Sc-Ag-Al compound Sc2Ag5Al [R-3m]; PW91; computed energy band gap: 0.00 eV
In2CO [R-3m], -2.4% uniaxial strain along [0001]; PBEsol; computed energy band gap: 0.00 eV
2H-PbI2 [P-3m1], -0.75% biaxial strain in the (0001) plane; r2SCAN+D3(BJ); computed energy band gap: 2.65 eV [measured: unstrained PbI2 (hexagonal, P-3m1): band gap = 2.3 eV (300 K, direct)]
magnesium zinc oxide (MgZnO2) [P3m1]; HSE06; computed energy band gap: 3.61 eV [measured: Mg0.5Zn0.5O (alloy): band gap = 4.5 eV (film, metastable solid solution)]
indium sulfide (InS) [P63/mmc]; PBE+D3(BJ); computed energy band gap: 0.78 eV [measured: InS (β, orthorhombic, Pnnm): band gap = 2.07 eV (indirect)]
sodium tantalum niobium oxide (Na2TaNbO6) [R3]; LDA; computed energy band gap: 2.48 eV
cubic perovskite PbZrO3; PW91; computed energy band gap: 2.42 eV
hafnium zirconium niobium oxide (HfZrNb2O8) [P-4m2]; MS2; computed energy band gap: 0.00 eV
tetragonal SnTiO3 [P4mm]; HSEsol; computed energy band gap: 1.92 eV [measured: SnTiO3 (R-3): band gap = 1.82 eV (powder, diffuse reflectance)]
indium gallium aluminum nitride (In2Ga3AlN6) [P3m1], +1.6% biaxial strain in the (11-20) plane, other dimensions held; PBE; computed energy band gap: 0.31 eV
Nb3Ge [Pm-3m]; PBE; computed energy band gap: 0.00 eV [measured: Nb3Ge (phase not stated): band gap = 0 eV (a metal, no gap)]
calcium cadmium zinc sulfide (CaCdZnS3) [P3m1], +2% biaxial strain in the (0001) plane; GW (G0W0 from PBE); computed energy band gap: 2.40 eV
barium aluminum hafnium oxide (BaAl2HfO6) [P4/mmm]; MS2; computed energy band gap: 2.23 eV
SnSiGe2 [Cm], +2% biaxial strain in the (001) plane; PBE0; computed energy band gap: 1.15 eV
Cd3S2Se [P-3m1]; r2SCAN+D4; computed energy band gap: 0.25 eV
calcium silver gallium antimonide (CaAgGaSb2) [P3m1]; LAK; computed energy band gap: 0.00 eV
WMoSeSTe2 [P3m1], +4.5% biaxial strain in the (0001) plane; rev-vdW-DF2; computed energy band gap: 0.00 eV
Sn2V4C3Ge3 [P3m1]; LDA; computed energy band gap: 0.00 eV
lanthanum yttrium aluminum oxide (LaYAl2O6) [I-42m]; HSE06@PBE; computed energy band gap: 5.46 eV
calcium lead titanium oxide (CaPbTi2O6) [P4mm]; GW (G0W0 from PBE); computed energy band gap: 3.39 eV
PtIrGeSi [P4mm]; r2SCAN; computed energy band gap: 0.00 eV
Pb2ZrSnO6 [Pmm2], +3.6% biaxial strain in the (010) plane; HSE06@PBE; computed energy band gap: 3.31 eV
AlB2-type HfB2, +2.4% biaxial strain in the (0001) plane, other dimensions held; PW91; computed energy band gap: 0.00 eV [measured: unstrained HfB2 (P6/mmm): band gap = 0 eV (a metal, no gap)]
WMoS6 [Amm2]; HSE03; computed energy band gap: 0.00 eV
lutetium platinum gallium antimonide (Lu2Pt8GaSb) [R3m]; PBEsol; computed energy band gap: 0.00 eV
aluminum indium oxide (AlInO3) [R-3c]; PBEsol; computed energy band gap: 2.09 eV
Rb2FBr [P4/mbm], +1% uniaxial strain along [100], other dimensions held; WC; computed energy band gap: 3.85 eV
calcium strontium titanium oxide (CaSrTi2O6) [Amm2]; PBEsol; computed energy band gap: 2.04 eV
WMoSSe3 [P3m1], -2% biaxial strain in the (0001) plane; GW (G0W0 from PBE); computed energy band gap: 1.19 eV
magnesium tin nitride (MgSnN2) [P3m1], on the lattice of MgGeN2; HSE06; computed energy band gap: 1.39 eV [measured: unstrained MgSnN2 (alloy, Fm-3m): band gap = 2.3 eV]
Nb3MoS7Se [P3m1], +1.5% biaxial strain in the (0001) plane, other dimensions held; LDA; computed energy band gap: 0.00 eV
tetragonal AgGaS2; LDA; computed energy band gap: 1.08 eV [measured: band gap = 2.73 eV]